Computed values

Compound & Space group & Case & Theory & Remark & Top optical phonon [cm⁻¹] & experimental value \\
\hline
Mg₂Pd & Fm3̄m & - & CHGNet 0.3.0 (machine-learned potential) & without LO-TO splitting & 197 & - \\
Ag₂Ni₅ & I4/mmm & - & EAM (force field) & without LO-TO splitting & 281 & - \\
Ru6CoAl & Pm-3 & - & MACE-MPA-0 (machine-learned potential) & without LO-TO splitting & 312 & - \\
VAu₂ & P6/mmm & - & GGA-PBEsol & not the ground state; doubtful; without LO-TO splitting & 186 & - \\
AuAg4In & Cmmm & - & GGA-PBEsol & without LO-TO splitting & 162 & - \\
gray arsenic & - & +2.4% (0001) biaxial strain & rev-vdW-DF2 & without LO-TO splitting & 222 & unstrained As (R-3m): highest zone-centre phonon 257 cm⁻¹ (A1g mode, crystalline arsenic, Raman) \\
SrCd₅P₄ & P3̄m1 & - & MACE-MPA-0 (machine-learned potential) & without LO-TO splitting & 243 & - \\
ordered In₁.₅Al₀.₅O₃ & Cmc2₁ & - & GGA-PBEsol & without LO-TO splitting & 770 & - \\
B2 AgSc & - & - & GGA-PBEsol & without LO-TO splitting & 168 & - \\
CO2 & Pbcn & at 4.5 GPa & rVV10 & without LO-TO splitting & 2329 & CO2 (alpha-CO2 (cubic), Pa-3): highest zone-centre phonon 2344 cm⁻¹ (film, 65 K, infrared transmission spectroscopy) \\
Ca₂HfBiO₆ & C2/m & - & SevenNet-0 (machine-learned potential) & without LO-TO splitting & 684 & - \\
V₆AgSe₈ & R3̄ & - & GGA-PBEsol & without LO-TO splitting & 356 & - \\
Co₃Pd₅ & P4/mmm & - & EAM (force field) & without LO-TO splitting & 253 & - \\
MnPtAu2 & P4/mmm & - & PET-OMat-S (machine-learned potential) & not the ground state; without LO-TO splitting & 180 & - \\
ZrScTi₂Ni₈Zn₄ & I4/mmm & - & PET-OMat-S (machine-learned potential) & without LO-TO splitting & 257 & - \\
PdCuSb4 & P4/mmm & - & SevenNet-l3i5 (machine-learned potential) & without LO-TO splitting & 113 & - \\
Co₅CuAl₄ & P4/mmm & - & PET-OMat-S (machine-learned potential) & without LO-TO splitting & 396 & - \\
Mg₃Pb₅S₈ & R3m & - & MACE-MPA-0 (machine-learned potential) & without LO-TO splitting & 295 & - \\
ZrGaZn₂ & I4/mmm & - & PET-OMAD-S (machine-learned potential) & without LO-TO splitting & 229 & - \\
Ta₄Co₃Ni & Amm2 & - & GGA-PBEsol & without LO-TO splitting & 243 & - \\
Ag₂AuGaF₆ & C2/m & - & PET-MAD-S 1.6 (machine-learned potential) & without LO-TO splitting & 548 & - \\
SrLaRu2Pb2 & P4mm & - & HSE & without LO-TO splitting & 185 & - \\
C10H10Cl4N2Pt & C2/m & at 1 GPa & rVV10 & without LO-TO splitting & 3160 & - \\
Y₂CoMnO₆ & R3̄ & - & GGA-PBEsol & without LO-TO splitting & 615 & Y2CoMnO6 (P21/c): highest zone-centre phonon 634 cm⁻¹ (polycrystal, 10 K, Raman) \\
Y₃FeGa₅ & P6̄2m & - & r²SCAN & doubtful; without LO-TO splitting & 217 & - \\
Sr₂Mg₂ZnIn₃Si₄ & Cm & - & GGA-PBEsol & without LO-TO splitting & 262 & - \\
Ti₂MoPd & P4/mmm & - & EAM (force field) & without LO-TO splitting & 243 & - \\
Sc2Al2B3N7 & Imm2 & - & SevenNet-0 (machine-learned potential) & without LO-TO splitting & 948 & - \\
Li₃BrI₂ & Imm2 & - & PET-OMat-S (machine-learned potential) & without LO-TO splitting & 319 & - \\
Au₂InSb & P4/mmm & - & GGA-PBEsol & without LO-TO splitting & 134 & - \\
YScSe & P4/nmm & - & SG4 & without LO-TO splitting & 302 & - \\
ScWN₃ & R3c & - & PET-OMat-S (machine-learned potential) & without LO-TO splitting & 927 & - \\